{"compound": "zinc blende gallium(III) nitride", "method": "DFT-r2SCAN", "Voigt-Reuss-Hill Poisson ratio ν_VRH": 0.260, "estimated Vickers hardness (empirical correlation) [GPa]": 17.10, "polycrystalline longitudinal sound velocity [km/s]": 7.576, "vt (polycrystal) [km/s]": 4.315, "θD^el [K]": 633.9, "lab value": "Knoop hardness = 1830 kgf/mm² (zincblende); GaN (P63mc): Poisson's ratio = 0.18 (single crystal, 298 K), transverse speed of sound = 4.444 km/s (single crystal, average of measured single-crystal elastic constants), Debye temperature = 600 K (298 K); GaN (wurtzite, P63mc): longitudinal speed of sound = 8 km/s"}
{"compound": "barium titanium oxide (BaTiO3)", "space_group": "Pm-3m", "system": "at the lattice parameters of PbTiO3", "method": "DFT-PBEsol", "Voigt-Reuss-Hill Poisson ratio ν_VRH": 0.245, "polycrystalline longitudinal sound velocity [km/s]": 7.757, "vt (polycrystal) [km/s]": 4.506, "θD^el [K]": 649.1, "lab value": "unstrained BaTiO3 (P4mm): longitudinal speed of sound = 5.5 km/s, transverse speed of sound = 3.16 km/s (ceramic, poled, 90° cut to poling axis); unstrained BaTiO3 (tetragonal, P4mm): Poisson's ratio = 0.332 (polycrystal, 293 K)"}
{"compound": "zinc blende gallium(III) antimonide", "space_group": "F-43m", "method": "DFT-r2SCAN", "Voigt-Reuss-Hill Poisson ratio ν_VRH": 0.238, "estimated Vickers hardness (empirical correlation) [GPa]": 5.133, "polycrystalline longitudinal sound velocity [km/s]": 4.235, "vt (polycrystal) [km/s]": 2.483, "θD^el [K]": 267.3, "lab value": "Poisson's ratio = 0.3 (sphalerite), Knoop hardness = 448 kgf/mm² (single crystal), longitudinal speed of sound = 4.26 km/s (298 K), transverse speed of sound = 2.52 km/s, Debye temperature = 266 K (referred to 0 K)"}
{"compound": "hafnium dioxide (HfO2)", "space_group": "P42/nmc", "method": "DFT-PBEsol", "remark": "doubtful", "Voigt-Reuss-Hill Poisson ratio ν_VRH": 0.333, "lab value": "HfO2 (phase not stated): Poisson's ratio = 0.25 (bulk value)"}
{"compound": "zinc-blende SiGe", "space_group": "F-43m", "method": "DFT (LDA)", "Voigt-Reuss-Hill Poisson ratio ν_VRH": 0.222, "estimated Vickers hardness (empirical correlation) [GPa]": 8.693, "polycrystalline longitudinal sound velocity [km/s]": 6.375, "vt (polycrystal) [km/s]": 3.812, "θD^el [K]": 454.4}
{"compound": "cubic SrTiO3", "space_group": "Pm-3m", "method": "DFT-PBE", "Voigt-Reuss-Hill Poisson ratio ν_VRH": 0.235, "polycrystalline longitudinal sound velocity [km/s]": 7.944, "vt (polycrystal) [km/s]": 4.673, "θD^el [K]": 669.0, "lab value": "Poisson's ratio = 0.23, longitudinal speed of sound = 8.029 km/s (perovskite, cubic, 298 K, Hill average of single-crystal constants, ultrasonic pulse), transverse speed of sound = 4.77 km/s (perovskite, isotropic aggregate), Debye temperature = 490 K"}
{"compound": "Nb4CN3", "space_group": "Pm-3m", "system": "on the lattice of Hf4CN3", "method": "DFT-r2SCAN", "Voigt-Reuss-Hill Poisson ratio ν_VRH": 0.267, "polycrystalline longitudinal sound velocity [km/s]": 7.252, "vt (polycrystal) [km/s]": 4.089, "θD^el [K]": 596.5}
{"compound": "zinc blende aluminium antimonide", "method": "PBEsol+D3(BJ)", "Voigt-Reuss-Hill Poisson ratio ν_VRH": 0.287, "estimated Vickers hardness (empirical correlation) [GPa]": 4.351, "polycrystalline longitudinal sound velocity [km/s]": 4.714, "vt (polycrystal) [km/s]": 2.577, "θD^el [K]": 280.2, "lab value": "Poisson's ratio = 0.33 (zincblende), Vickers hardness = 3.4 GPa, longitudinal speed of sound = 4.85 km/s (298 K), transverse speed of sound = 2.84 km/s, Debye temperature = 292 K"}
{"compound": "rock-salt AgCl", "space_group": "Fm-3m", "method": "revPBE", "Voigt-Reuss-Hill Poisson ratio ν_VRH": 0.428, "polycrystalline longitudinal sound velocity [km/s]": 2.790, "vt (polycrystal) [km/s]": 0.991, "θD^el [K]": 117.3, "lab value": "Poisson's ratio = 0.41 (cerargyrite), longitudinal speed of sound = 3.114 km/s (rock salt, 295 K, Hill average of single-crystal elastic constants, ultrasonic pulse), transverse speed of sound = 1.206 km/s (rock salt, 300 K, Hill average of single-crystal constants, ultrasonic pulse), Debye temperature = 180 K"}
{"compound": "CsCl-type RuSi", "space_group": "Pm-3m", "method": "RPBE", "Voigt-Reuss-Hill Poisson ratio ν_VRH": 0.319, "polycrystalline longitudinal sound velocity [km/s]": 6.789, "vt (polycrystal) [km/s]": 3.504, "θD^el [K]": 499.1}
{"compound": "Y3PbC", "space_group": "Pm-3m", "method": "SCAN", "Voigt-Reuss-Hill Poisson ratio ν_VRH": 0.197, "polycrystalline longitudinal sound velocity [km/s]": 4.942, "vt (polycrystal) [km/s]": 3.037, "θD^el [K]": 348.2}
{"compound": "rock-salt ScAs", "space_group": "Fm-3m", "method": "DFT-PBEsol", "Voigt-Reuss-Hill Poisson ratio ν_VRH": 0.241, "polycrystalline longitudinal sound velocity [km/s]": 5.830, "vt (polycrystal) [km/s]": 3.407, "θD^el [K]": 415.8}
{"compound": "galena (lead sulphide)", "space_group": "Fm-3m", "method": "DFT-PBEsol", "Voigt-Reuss-Hill Poisson ratio ν_VRH": 0.267, "polycrystalline longitudinal sound velocity [km/s]": 3.676, "vt (polycrystal) [km/s]": 2.072, "θD^el [K]": 232.7, "lab value": "Poisson's ratio = 0.276 (isotropic average of measured elastic constants), longitudinal speed of sound = 3450 m/s (300 K, ultrasonic pulse-echo), transverse speed of sound = 1910 m/s (NaCl type), Debye temperature = 229 K (from elastic constants)"}
{"compound": "cubic perovskite CaNbO3", "space_group": "Pm-3m", "method": "DFT-PBE", "Voigt-Reuss-Hill Poisson ratio ν_VRH": 0.341, "polycrystalline longitudinal sound velocity [km/s]": 7.550, "vt (polycrystal) [km/s]": 3.712, "θD^el [K]": 527.6}
{"compound": "indium(III) antimonide (InSb)", "space_group": "F-43m", "system": "at the lattice parameters of GaSb", "method": "DFT (LDA)", "Voigt-Reuss-Hill Poisson ratio ν_VRH": 0.422, "polycrystalline longitudinal sound velocity [km/s]": 4.308, "vt (polycrystal) [km/s]": 1.583, "θD^el [K]": 176.7, "lab value": "unstrained InSb (F-43m): longitudinal speed of sound = 3.7 km/s, transverse speed of sound = 1.91 km/s (293 K), Debye temperature = 200 K (calorimetric, limit at 0 K); unstrained InSb (sphalerite, F-43m): Poisson's ratio = 0.27"}
{"compound": "rock salt strontia", "method": "DFT-PBEsol", "Voigt-Reuss-Hill Poisson ratio ν_VRH": 0.238, "polycrystalline longitudinal sound velocity [km/s]": 5.829, "vt (polycrystal) [km/s]": 3.418, "θD^el [K]": 440.9, "lab value": "Poisson's ratio = 0.212 (300 K, Hill average of single-crystal elastic constants), longitudinal speed of sound = 5.674 km/s (rock salt, single crystal, 300 K, Hill average from single-crystal constants, ultrasonic pulse), transverse speed of sound = 3.43 km/s (rock salt, polycrystal), Debye temperature = 438.1 K (rock salt, 298 K, from elastic constants, Hill average of single-crystal elastic constants, ultrasonic pulse)"}
{"compound": "Sr2ZrPbO6", "space_group": "Fm-3m", "method": "DFT-PBEsol", "Voigt-Reuss-Hill Poisson ratio ν_VRH": 0.290, "polycrystalline longitudinal sound velocity [km/s]": 6.084, "vt (polycrystal) [km/s]": 3.308, "θD^el [K]": 449.9}
{"compound": "rock salt titanium monocarbide", "space_group": "Fm-3m", "method": "r2SCAN+rVV10", "Voigt-Reuss-Hill Poisson ratio ν_VRH": 0.206, "polycrystalline longitudinal sound velocity [km/s]": 10.37, "vt (polycrystal) [km/s]": 6.305, "θD^el [K]": 959.0, "lab value": "Poisson's ratio = 0.191 (NaCl type, 293 K), longitudinal speed of sound = 10.12 km/s (ceramic, ultrasonic pulse-echo), transverse speed of sound = 6.1 km/s (ceramic, 96% dense, pulse-echo ultrasonic), Debye temperature = 841 K"}
{"compound": "Ca3AsCl3", "space_group": "Pm-3m", "method": "DFT-PBEsol", "Voigt-Reuss-Hill Poisson ratio ν_VRH": 0.230, "polycrystalline longitudinal sound velocity [km/s]": 5.336, "vt (polycrystal) [km/s]": 3.162, "θD^el [K]": 350.4}
{"compound": "antiperovskite Sc3SnC", "method": "DFT-PBE", "Voigt-Reuss-Hill Poisson ratio ν_VRH": 0.184, "polycrystalline longitudinal sound velocity [km/s]": 6.673, "vt (polycrystal) [km/s]": 4.153, "θD^el [K]": 513.9}
{"compound": "α-elemental tin", "space_group": "Fd-3m", "method": "DFT-r2SCAN", "Voigt-Reuss-Hill Poisson ratio ν_VRH": 0.256, "estimated Vickers hardness (empirical correlation) [GPa]": 3.792, "polycrystalline longitudinal sound velocity [km/s]": 3.705, "vt (polycrystal) [km/s]": 2.122, "θD^el [K]": 213.9, "lab value": "Debye temperature = 210 K (gray, calorimetric, low-temperature limit); Sn (I41/amd): longitudinal speed of sound = 3.43 km/s, transverse speed of sound = 1.7 km/s; Sn (body-centred tetragonal, I41/amd): Knoop hardness = 7 kgf/mm²; Sn (tetragonal, I41/amd): Poisson's ratio = 0.33 (298 K)"}
{"compound": "titanium orthosilicate (TiSiO4)", "space_group": "F-43m", "method": "DFT-PBE", "Voigt-Reuss-Hill Poisson ratio ν_VRH": 0.394, "polycrystalline longitudinal sound velocity [km/s]": 8.812, "vt (polycrystal) [km/s]": 3.693, "θD^el [K]": 450.8}
{"compound": "rock-salt PbSe", "space_group": "Fm-3m", "method": "DFT-r2SCAN", "Voigt-Reuss-Hill Poisson ratio ν_VRH": 0.262, "polycrystalline longitudinal sound velocity [km/s]": 3.408, "vt (polycrystal) [km/s]": 1.937, "θD^el [K]": 208.0, "lab value": "Poisson's ratio = 0.29 (300 K, ultrasonic pulse-echo), longitudinal speed of sound = 3200 m/s (300 K, ultrasonic pulse-echo), transverse speed of sound = 1750 m/s, or 1.75 km/s (300 K, ultrasonic pulse-echo), Debye temperature = 138 K (cubic, single crystal)"}
{"compound": "elemental silver (Ag)", "space_group": "Fm-3m", "method": "DFT-r2SCAN", "Voigt-Reuss-Hill Poisson ratio ν_VRH": 0.370, "polycrystalline longitudinal sound velocity [km/s]": 3.732, "vt (polycrystal) [km/s]": 1.696, "θD^el [K]": 220.0, "lab value": "Poisson's ratio = 0.37 (fcc, annealed), longitudinal speed of sound = 3704 m/s (isotropic, derived from tabulated elastic moduli), transverse speed of sound = 1690 m/s (fcc), Debye temperature = 226 K"}